Calculated properties

LaCrO3 in R-3c, No. 167 | DFT-r2SCAN | bulk modulus 193 GPa; vs experimental value: LaCrO3 (Pnma): bulk modulus 188 GPa (high-pressure neutron powder diffraction at room temperature)
Ga8As7P in F-43m, No. 216 | DFT-r2SCAN | bulk modulus 74 GPa